First-principles data

Compound & Symmetry & Functional & Result & expt. \\
\hline
BaSr2MgO4 & Cmmm & HSE06 hybrid DFT & calculated E$_g$ (direct) 4.02 eV & - \\
Rb2SnTe4 & P21/c & HSEsol & calculated E$_g$ (direct) 1.91 eV; mass per unit volume 4.56 g/cm3; energy above the convex hull of competing phases 19 meV atom⁻¹ & - \\
Cr8O21 & P-1 & HSE06 hybrid DFT & calculated E$_g$ (direct) 2.94 eV; mass per unit volume 2.89 g/cm3; energy above the convex hull of competing phases 134 meV atom⁻¹ & - \\
BaF$_5$La & P4/nmm & HSE06 hybrid DFT & calculated E$_g$ (direct) 8.56 eV; calculated energy gap including spin-orbit interaction 8.53 eV & - \\
La2Te2S & Cmc21 & HSE06 hybrid DFT & calculated E$_g$ (direct) 1.88 eV; mass per unit volume 5.63 g/cm3; energy above the convex hull of competing phases 37 meV atom⁻¹ & - \\
ScSeS & Pnma & r2SCAN+rVV10 & calculated E$_g$ (direct) 1.30 eV & - \\
defect chalcopyrite ZnGa2Se4 & I-4 & HSE06 hybrid DFT & calculated E$_g$ (direct) 2.52 eV & band gap 2.47 eV (powder, 295 K, diffuse reflectance) \\
AsMgNa & P4/nmm & HSE06 hybrid DFT & calculated E$_g$ (direct) 1.82 eV & - \\